{"formula": "Mg1 O2 Zn1", "sg": "C2/m, monoclinic", "xc": "r2SCAN meta-GGA", "mean bond length between the Zn site and its 6 nearest neighbours [angstrom]": 2.141}
{"formula": "2H delafossite CuAlO₂", "case": "(0001) in-plane biaxial strain of -3.6%, no out-of-plane cell relaxation", "xc": "PET-OMat-S (machine-learned potential)", "minimum optical phonon frequency ω_min at the Γ point (imaginary modes negative) [cm⁻¹]": 67.41}
{"formula": "Sr2HfSnO6", "sg": "P4/mcc", "xc": "r2SCAN meta-GGA", "cell volume per atom [Å³ per atom]": 13.5}
{"formula": "NbVS3Te", "sg": "P3m1", "xc": "PBE+D3(BJ)", "total magnetic moment per atom [μ_B/atom]": 0.13}
{"formula": "Ge2 Ni1 Zn1 Zr2", "sg": "Immm, orthorhombic", "case": "-1.6% biaxial strain parallel to (010)", "xc": "GGA-PBE", "cell volume per atom [Å³ per atom]": 16.4}
{"formula": "Ge1 Se1 Sn2 Te2", "sg": "P-3m1, trigonal", "case": "-1.6% biaxial strain parallel to (0001)", "xc": "GGA-PBEsol", "cell volume per atom [Å³ per atom]": 27.2}
{"formula": "Hf3 N4 O6 Zr3", "sg": "Cm, monoclinic", "case": "uniaxially strained by +3% along [010]", "xc": "r2SCAN meta-GGA", "electron effective mass [m_0]": 1.04}
{"formula": "MgSiO₃ ilmenite", "case": "-3% biaxial strain parallel to (0001)", "xc": "GGA-PBEsol", "cell volume per atom [Å³ per atom]": 8.5, "measured": "unstrained MgSiO3 (R-3): volume 8.75 Å³/atom (diffraction)"}